{"compound": "ordered Sr0.25Ca0.75Cl2", "space_group": "Pm-3m", "method": "DFT (PBEsol)", "mean high-frequency relative permittivity": 3.171, "static refractive index n(0) averaged over directions": 1.781, "Δn (ne − no)": 0.000}
{"compound": "Heusler MnCo2Sn", "system": "+3% uniaxial strain along [110]", "experimental value": "unstrained MnCo2Sn (Fm-3m): volume 13.57 Å³/atom (diffraction)", "method": "r2SCAN+rVV10", "volume per atom [Å³ per atom]": 13.2}
{"compound": "BeCu2SnSe2S2", "space_group": "C2", "method": "hybrid DFT (HSE06)", "calculated bandgap energy [eV]": 1.54}
{"compound": "ordered Zr3Se0.5S1.5", "space_group": "Amm2", "method": "rVV10", "G_VRH [GPa]": 53.41, "E_VRH [GPa]": 131.6, "highest phonon frequency at q = 0 for the cell used in the calculation [cm-1]": 299.0, "mixing energy relative to Zr3Se2 and Zr3S2 in the I4/mmm structure [meV per atom]": 11.62, "ν_VRH": 0.232, "polycrystalline longitudinal sound velocity [km s⁻¹]": 5.125}
{"compound": "CuAgZnGeS4", "space_group": "I-4", "system": "+3.38% shear strain between [110] and [001]", "method": "HISS", "calculated bandgap energy [eV]": 2.25}
{"compound": "PS", "space_group": "C2/c", "system": "at 4 GPa", "experimental value": "PS (α, C2/c) at ambient pressure: density 2.26 g/cm³; PS (C2/c): a = 9.771, b = 9.047, c = 8.746 Å (X-ray diffraction, on the paper's own axes)", "method": "HSE06+D3", "length of lattice vector a [Å]": 9.189, "unit cell dimension b [Å]": 8.459, "c lattice constant [Å]": 8.254, "density ρ [g/cm3]": 2.690, "average nearest-neighbor distance ⟨dNN⟩ [Å]": 2.086, "shortest P–neighbor distance in the first coordination shell [Å]": 2.081}
{"compound": "ordered Cs0.75K0.25I", "space_group": "Cmmm", "method": "hybrid DFT (HSE06)", "direction-averaged hole mass mh (harmonic mean) [m₀]": 1.252, "G_VRH [GPa]": 4.50, "E_VRH [GPa]": 11.58, "highest phonon frequency at q = 0 for the cell used in the calculation [cm-1]": 84.48, "ν_VRH": 0.288, "polycrystalline longitudinal sound velocity [km s⁻¹]": 2.081}
{"compound": "CdTi", "space_group": "P-6m2", "method": "HSE12", "D(E) averaged from about 0.2 eV below to about 0.2 eV above EF [states/eV per atom]": 0.392}
{"compound": "PbCl2", "space_group": "P21/m", "system": "+1.5% biaxial strain in the (100) plane", "experimental value": "unstrained PbCl2 (orthorhombic, Pnma): band gap 4.86 eV (5 K, from n=1 and n=2 excitons, assumed hydrogenic, exciton series)", "method": "DSH", "calculated bandgap energy [eV]": 5.36}
{"compound": "Li2NaTa3O9", "space_group": "P-3m1", "method": "DFT (r2SCAN)", "remark": "without LO-TO splitting", "top zone-centre optical mode [cm-1]": 1009}
{"compound": "YSc2InN4", "space_group": "I-4m2", "system": "-0.8% biaxial strain in the (001) plane", "method": "DFT (r2SCAN)", "calculated bandgap energy [eV]": 1.17}
{"compound": "CoVO3", "space_group": "Cmcm", "method": "hybrid DFT (HSE06)", "magnetic moment per atom [μ_B/atom]": 0.80}